First-principles data

PBEsol against the same mixture run on tetragonal Au2CaGe2 [I4/mmm, no. 139], compare: mixture finished: energy in PBEsol above the mixture of its competing phases = -1 meV per atom
r2SCAN+rVV10 run on rhombohedral LaCaP [R3m, no. 160] finished: density = 3.46 g/cm³, cohesive energy = 4.37 eV/atom
DFT (PBEsol) run on hexagonal Zr2SiN [P63/mmc, no. 194] finished: magnetic moment = 0.00 μB/atom
r2SCAN+rVV10 run on Ra3Ga2Se6 [C2/c] finished: volume = 31.7 Å³/atom
HSE06 hybrid DFT run on triclinic CsSbO5H4 [P-1, no. 2] finished: formation energy = -1.33 eV/atom
r2SCAN+rVV10, from the optical spectrum run on tetragonal K2SbTe3 [P4/nmm, no. 129] finished: plasma energy of the free electrons = 6.85 eV
a switching path (energies and Berry phases in r2SCAN) run on monoclinic BiSbAsF9 [C2, no. 5] finished: ideal switching field = 30.1 MV/cm
r2SCAN meta-GGA run on orthorhombic CsSCN [Pnma, no. 62] finished: formation energy = -0.56 eV/atom [measured: formation enthalpy = -50 kcal/mol, or -0.542 eV/atom (298 K, thiocyanate)]
rev-vdW-DF2 run on triclinic PtTe2Br6 [P-1, no. 2] finished: formation energy = -0.29 eV/atom
r2SCAN+rVV10 run on monoclinic ZrCl4 [P21/c, no. 14] finished: volume = 26.2 Å³/atom [measured: ZrCl4 (P2/c): volume = 27.82 Å³/atom (diffraction)]
HSE06 hybrid DFT run on delafossite GaCuO2 [R-3m, no. 166] finished: theoretical band gap = 2.50 eV [measured: band gap = 2.55 eV (powder, optical absorption)]
r2SCAN meta-GGA run on PdZr2Se2S2 [Pm] finished: density = 5.49 g/cm³, energy above competing phases = 36 meV/atom, cohesive energy = 5.19 eV/atom